Computed values

MgSn2F6 [P21/c]
functional: r2SCAN meta-GGA
calculated density: 3.73 g/cm^3
energy relative to the most stable decomposition products: 24 meV/atom
crystal binding energy relative to isolated atoms: 4.36 eV per atom

stannite Cu₂ZnGeSe₄ [#121]
functional: HSEsol
calculated minimum direct energy gap: 0.90 eV
calculated density: 5.66 g/cm^3
energy relative to the most stable decomposition products: 6 meV/atom
measured: density = 5.5 g/cm³ (tetragonal stannite, observed); Cu2ZnGeSe4 (I-4): band gap = 1.38 eV (powder, diffuse reflectance)

AcOBr [P4/nmm]
functional: rev-vdW-DF2
calculated density: 7.76 g/cm^3
energy relative to the most stable decomposition products: -197 meV/atom
measured: density = 7.9 g/cm³ (tetragonal, 298 K)

hexagonal ScB₃O₆ [#176]
functional: r2SCAN meta-GGA
ΔH_f: -2.85 eV per atom

Pb2CuF6 [Cmce]
functional: r2SCAN meta-GGA
largest local moment: 0.77 μB
magnetisation μ_0M: 0.09 T
lowest energy among non-FM spin configurations, referenced to FM: 0.0 meV per magnetic atom

triclinic ZnS₂O₇ [#1]
functional: HSE06 hybrid DFT
calculated minimum direct energy gap: 6.81 eV
calculated density: 2.81 g/cm^3
energy relative to the most stable decomposition products: 36 meV/atom

trigonal CuScSe₂ [#156]
functional: HSE06 hybrid DFT
calculated minimum direct energy gap: 2.26 eV

tetragonal EuSO₄ [#88], gap: HSE06, wavelength: 589, thickness: 500
functional: r2SCAN with independent particles and HSE06's gap, at long wavelengths
n(0) (IPA): 1.73
long-wavelength birefringence in the independent-particle approximation: 0.006
measured: EuSO4 (BaSO4 type, Pnma): refractive index = 1.666 (single crystal, at 589 nm, least principal value)